DFT results

| Crystal | Space group | Method | Calculated band gap [eV] | lab value |
|---|---|---|---|---|
| Li2CaTiO4 | I-42m | HSE06 hybrid DFT | 6.25 | - |
| BaGa₂Te₂Se₂ | #66 | HSE06 hybrid DFT | 1.84 | - |
| α-SrCN₂ | #62 | evGW0 | 6.28 | - |
| Ca₅BC₄Cl₃ | #63 | HSE06 hybrid DFT | 1.37 | - |
| AgMo₇Se₁₆ | #8 | HSE06 hybrid DFT | 0.64 | - |
| kesterite-type Ag₂ZnGeS₄ | - | G0W0 with spin-orbit coupling | 2.20 | Ag2ZnGeS4 (tetragonal, I-42m): band gap 2.5 eV |
| alpha-Sn₂P₂O₇ | #14 | HSE06 hybrid DFT | 4.73 | - |
| palmierite-type Ba₃V₂O₈ | - | r2SCAN+rVV10 | 4.20 | optical gap 3.57 eV (powder, diffuse reflectance edge) |